First-principles data

## HfZr3SSe7 (P3m1)
r²SCAN+D3(BJ) results
atomic volume: 25.1 Å³/atom

## Fr2PdPtO4 (Amm2)
PET-MAD-S 1.6 (machine-learned potential) results
atomic volume: 25.2 Å³/atom

## Ba2PbF6 (Immm)
DD-RSH-CAM results
calculated minimum direct band gap: 9.343 eV

## SrCO₃ (R3m), +2% uniaxial strain along [1-100]
BEEF-vdW results
energy relative to the unstrained structure: 1.561 meV/atom
uniaxial normal stress (compression negative): 1.966 GPa

## SrPb₄Se₂S₃ (Immm)
DFT-HSE06 results
heat of formation: -0.91 eV per atom

## Al₄Se₃S₃ (Cm), +0.5% uniaxial strain along [001]
r²SCAN+D3(BJ) results
lowest Γ-point phonon frequency excluding acoustic modes (imaginary reported as negative): 55.48 cm-1

## HfZrGe₂O₈ (Cm), on the lattice of HfTiGe2O8
DFT-HSE06 results
mean nearest-neighbour distance: 1.875 Å
average distance from the Zr site to its 6 nearest neighbors: 2.049 Å

## LiGaS₂ (I4̄2d)
AFQMC results
cohesive energy of the solid: 3.884 eV per atom

## Sr3CaPt4Ga2 (C2)
DFT-PBEsol results
mean density of states in a window of roughly ±0.4 eV centred on EF: 0.452 states/eV per atom
VRH shear modulus G: 34.52 GPa
VRH Young's modulus: 90.07 GPa
max. Γ phonon freq. (computed cell): 215.6 cm-1
alloy formation enthalpy from the Immm parent compounds Ca₂Pt₂Ga and Sr₂Pt₂Ga: 6.713 meV/atom
νH: 0.305

## Ti₆Al₂O (Fm3̄m)
DFT-PBEsol results
B0: 143 GPa

## Cs₂Sn₂Br₃Cl₂I (Amm2)
SevenNet-l3i5 (machine-learned potential) results
remark: doubtful
atomic volume: 40.1 Å³/atom

## Pb₃Hf₂TiO₉ (P3m1)
WC results
remark: doubtful: it includes the strain energy of another functional's geometry
heat of formation: -2.59 eV per atom

## Cu₂CdHfSe₂Te₂ (Fmm2), +0.5% biaxial strain in the (001) plane
DFT-r2SCAN results
remark: doubtful
low-frequency dielectric constant: 12.0

## HgBe₃S₃Se (R3m)
DD-r²SCANH results
calculated band gap: 2.63 eV

## LaAg₄Zn₂ (I4/mmm)
DFT-r2SCAN results
intrinsic resistivity at 300 K: 24.2 micro-ohm cm

## L12 FePd3 (Pm-3m), at 10 GPa
DFT-PBEsol results
mean density of states in a window of roughly ±0.2 eV centred on EF: 0.934 states/eV per atom
Fermi velocity averaged over the Fermi surface: 2.982 10⁵ m/s
spin polarization near the Fermi level: -49.21 %
largest local magnetic moment (spin contribution): 3.277 μB
lab value: FePd3 (Pm-3m) at ambient pressure: ordered moment = 3 μB (for Fe, atomically ordered, neutron diffraction)

## AgAuSn8 (C222)
DFT-HSE06 results
heat of formation: 0.06 eV per atom

## Zr₃WSi₂ (Fmm2)
DFT-HSE06 results
atomic volume: 17.6 Å³/atom

## Zn₆S₃Se₂Te (P3m1), +0.75% biaxial strain in the (0001) plane
Stillinger-Weber (force field) results
lowest Γ-point phonon frequency excluding acoustic modes (imaginary reported as negative): 39.04 cm-1

## In₂Al₂N₃As (Cm), on the lattice of In2Al2N3P
HISS+SOC results
calculated minimum direct band gap: 0.453 eV

## Fe₄HfSi₃ (P4/mmm), -1% biaxial strain in the (001) plane
DFT-r2SCAN results
lowest Γ-point phonon frequency excluding acoustic modes (imaginary reported as negative): 182.4 cm-1

## Pt₃S₈ (R3̄)
M11-L results
calculated band gap: 0.00 eV

## ScCdPt4 (F-43m)
DFT-PBEsol results
lowest Γ-point phonon frequency excluding acoustic modes (imaginary reported as negative): -41.95 cm-1

## CdSiP₂ (I4̄2d), +0.5% uniaxial strain along [100]
N12 results
atomic volume: 20.5 Å³/atom

## TaZn₂ (I4/mmm)
DFT-r2SCAN results
ρ_calc: 11.47 g cm⁻³
mean nearest-neighbour distance: 2.670 Å
a: 2.863 Å
c: 11.02 Å
average distance from the Zn site to its 12 nearest neighbors: 2.756 Å

## Ga4AlAs5 (I-4)
DFT (LDA) results
heat of formation: -0.35 eV per atom

## TiNbSiC (P6̄m2), on the lattice of TiNbGaC
DFT-r2SCAN results
mean nearest-neighbour distance: 2.316 Å
average distance from the Si site to its 12 nearest neighbors: 2.933 Å

## RbLiTiF₆ (P312)
DFT-r2SCAN results
heat of formation: -3.51 eV per atom

## TlPbGaCl₆ (P3)
DFT-PBEsol results
remark: doubtful
hole conductivity effective mass (directional harmonic mean): 1.985 m₀

## Ca₃GeO₅ (P4̄3m)
DFT (LDA) results
atomic volume: 13.8 Å³/atom

## TiVGe (P4/nmm), +3.6% shear strain between [001] and [110]
DFT (LDA) results
mean density of states in a window of roughly ±0.2 eV centred on EF: 0.570 states/eV per atom

## β-cristobalite-type GeO2 (I-42d), +1.2% uniaxial strain along [001]
DFT-HSE06 results
atomic volume: 16.6 Å³/atom
lab value: unstrained GeO2 (P42/mnm): volume = 9.20 Å³/atom (diffraction)